Mg(HSO4)2·H2O (P21/c): theory against experiment

Volume. Calculations give 9.75 Å³/atom with r2SCAN+rVV10. Experiment gives 10.22 Å³/atom (diffraction).